B2 cobalt aluminide, at a pressure of 9 GPa | DFT (PBE) | atomic volume: 11.2 Å³ per atom
α-PbO2-type germania | MACE-MPA-0 (machine-learned potential) | atomic volume: 9.6 Å³ per atom [expt.: GeO2 (P42/mnm): volume 9.23 Å³/atom (diffraction)]
GaAl5As6 in Cm | PET-OMAD-S (machine-learned potential) | atomic volume: 22.9 Å³ per atom
MgCdNF in P3m1 | PET-OMat-S (machine-learned potential) | atomic volume: 16.0 Å³ per atom
monoclinic InGa3As2Sb2 in #6, -3% (001) biaxial strain | PET-OMat-S (machine-learned potential) | atomic volume: 27.3 Å³ per atom
famatinite Cu3SbS4 in #121, -0.75% (001) biaxial strain | DFT (PBEsol) | atomic volume: 19.0 Å³ per atom [expt.: unstrained Cu3SbS4 (I-42m): volume 19.49 Å³/atom (diffraction)]
Mo3ReS8 in Pmm2, +0.5% uniaxial strain along [001] | PBE+D3(BJ) | atomic volume: 17.2 Å³ per atom
orthorhombic BePbCTe in #24 | DFT (PBEsol) | atomic volume: 22.8 Å³ per atom